First-principles data

| Formula | Space group | experimental value | Functional | Mean atomic volume [A^3/atom] |
|---|---|---|---|---|
| potassium tetrachloropalladate(II) | No. 123 | volume 28.77 Å³/atom (diffraction) | PET-MAD-S 1.6 (machine-learned potential) | 29.1 |